Calculated properties

AlB2-type niobium diboride | LAK | enthalpy of formation: -0.75 eV/atom [expt.: formation enthalpy = -180 kJ/mol (give or take 0.016, one of five measurements, from −0.60 to −0.85 eV, at 298 K)]